| Formula | Space group | System | lab value | Method | Remark | Electronic permittivity |
|---|---|---|---|---|---|---|
| rhombohedral antimony telluride | - | - | electronic permittivity 51 (in the basal plane, 300 K, infrared reflectance) | revPBE | it relaxed far from the starting structure | 18.0 |
| sodium chlorate | P2₁3 | - | electronic permittivity 2.26 (square of refractive index, labelled sodium D line) | B3LYP | - | 2.22 |
| columbite cobalt niobate | - | - | - | B3LYP | - | 4.94 |
| BiCu₃O₈Se₂Cl francisite | - | - | - | PBEsol | - | 7.41 |
| neodymium aluminate perovskite | R-3c | - | - | revPBE | - | 4.54 |
| orthorhombic holmium orthoferrite | - | - | - | PBE+D3 | - | 12.5 |
| chalcopyrite zinc silicon arsenide | - | r2SCAN-optimized structure | electronic permittivity 10.308 (in the basal plane) | HSE06 | on the structure from r²SCAN | 10.3 |
| zinc-blende GaP | F-43m | - | electronic permittivity 9.11 (cubic) | revPBE | - | 10.6 |
| orthorhombic cesium lead bromide | - | r2SCAN+rVV10 optimized structure | - | r2SCAN | - | 4.09 |
| wolframite-type MgWO4 | P2/c | - | - | PBEsol | - | 4.42 |
| baghdadite (ZrCa₃Si₂O₉) | - | - | - | HSEsol | - | 3.02 |
| hexagonal yttrium indium oxide | P6₃cm | - | - | B3LYP | - | 3.82 |
| B1 magnesium oxide | - | - | electronic permittivity 3.01 (single crystal, two-oscillator Lorentz fit, IR reflectance dispersion analysis) | r2SCAN | - | 3.00 |
| zinc telluride | F-43m | - | electronic permittivity 7.3 (zincblende) | RPBE | - | 8.89 |
| 3C-silicon carbide | F-43m | - | electronic permittivity 6.52 (3C, 300 K) | PBEsol | - | 7.06 |
| LiCuVO4 | Imma | - | - | PBEsol | - | 7.60 |
| CdCl2-type nickel iodide | R-3m | at the r2SCAN+U+rVV10 geometry | - | r2SCAN+U+rVV10 with independent particles and r2SCAN+U+rVV10's gap | - | 6.34 |
| beta-cadmium diphosphide | P4₃2₁2 | - | CdP2 (tetragonal): electronic permittivity 7.7 (single crystal, along c, 300 K, infrared reflectivity oscillator fit) | HSEsol | - | 8.34 |
| gadolinium cuprate | I4/mmm | r2SCAN+rVV10 optimized structure | electronic permittivity 5.9 (single crystal, in the basal plane, 300 K, infrared reflectance) | PBEsol+U | on the structure from r²SCAN+rVV10 | 6.91 |
| sodium molybdate | Fd-3m | - | - | r2SCAN0 | - | 2.67 |
| olivine lithium manganese phosphate | - | - | - | PBE | - | 3.27 |
| monoclinic gallium telluride | - | - | electronic permittivity 6.2 | PBEsol | - | 10.6 |
| zinc-blende ZnSe | - | - | electronic permittivity 5.7 | r2SCAN | - | 6.41 |
| Ga₂BaGe₂O₈ | P2₁/c | - | - | r2SCAN0 | - | 2.66 |
| c-boron nitride | - | - | electronic permittivity 4.5 (cubic, 300 K) | RPBE | - | 4.64 |
| K2NiF4-type strontium orthotitanate | - | - | electronic permittivity 4.5 (powder, infrared reflectivity fit) | BLYP | - | 4.90 |
| thortveitite-type Mn2P2O7 | C2/m | - | - | PBE+U | - | 3.10 |
| rock-salt KCl | Fm-3m | - | electronic permittivity 2.19 | PBEsol | - | 2.38 |
| rock-salt silver chloride | - | r2SCAN-optimized structure | electronic permittivity 3.9 | r2SCAN with independent particles and HSE06's gap | - | 4.28 |
| B3 aluminum phosphide | - | - | electronic permittivity 7.5 (zinc-blende) | PBEsol | - | 8.31 |
| monazite neodymium phosphate | - | - | - | r2SCAN+D3 | - | 3.32 |
| spinel cadmium chromium selenide | Fd-3m | r2SCAN+rVV10 optimized structure | electronic permittivity 11 (spinel, 295 K) | HSE06 | on the structure from r²SCAN+rVV10 | 8.75 |